PET-OMAD-S (machine-learned potential) run on chalcopyrite Sb2SiZn (remark: without LO-TO splitting) finished: highest zone-center phonon frequency = 336 cm-1
r2SCAN+SOC run on Au8Ir (110) surface (I4/mmm), 18.2 Å thick layer finished: density of states within about 0.2 eV of the Fermi level = 0.552 states/eV per atom
PBEsol+SOC run on InPu2Rh2 (100) surface (P4/mbm), 3.7 Å thick layer finished: net magnetic moment = 1.96 μB/atom
LDA run on Pd3Se2Te8Ti2 (P3m1) finished: density of states within about 0.4 eV of the Fermi level = 0.621 states/eV per atom
HSE06 run on Ba2SrAlO (P4/mmm) finished: elastic constant C33 = 67.98 GPa, elastic constant C44 = 28.39 GPa, Poisson's ratio (Hill average) = 0.239, longitudinal speed of sound in a polycrystal = 3.880 km/s, transverse speed of sound in a polycrystal = 2.271 km/s, elastic Debye temperature = 238.3 K
r2SCAN run on BaSi2-type strontium digermanide finished: lattice constant a = 8.775 Å, lattice constant b = 6.592 Å, lattice constant c = 11.24 Å; vs observed: a = 8.74, c = 11.24 Å (on the paper's own axes)
r2SCAN run on Ni3Pb2S2 (R-3m), Zn substituting for Ni, 1 in 12 (remark: doubtful) finished: substitution energy = 0.55 eV
HSE06 run on Cu3Sn (P6_3/mmc), In_Cu center, on 1 of 18 sublattice sites finished: density of states within about 0.4 eV of the Fermi level = 0.194 states/eV per atom
LDA run on Fe4Mn3 (110) surface (C2/m), 7.6 Å thick layer finished: net magnetic moment = 1.45 μB/atom
r2SCAN run on BaPb3 (0001) surface (R-3m), 14.3 Å thick layer finished: mean distance to the nearest neighbour = 3.370 Å, distance between the film's outermost nuclei = 11.27 Å, shortest distance between two atoms = 3.176 Å
r2SCAN run on platinum ditelluride (PtTe2) (P-3m1), Ca_Pt center, on 1 of 18 sublattice sites (remark: doubtful) finished: substitution energy = -1.16 eV
PBEsol run on BaCaGa (101) surface (P4/nmm), 8.6 Å thick layer finished: density of states within about 0.2 eV of the Fermi level = 1.580 states/eV per atom